Simulation summary

rock-salt CaS [Fm-3m] / PET-OMat (a learned potential that was trained on PBE), at its own relaxed structure and not DFT's / formation energy per atom -2.15 eV atom⁻¹ [expt.: formation enthalpy -480 kJ/mol (298 K)]
La5Si3 [I4/mcm, tetragonal] / revPBE+D3 / formation energy per atom -0.66 eV atom⁻¹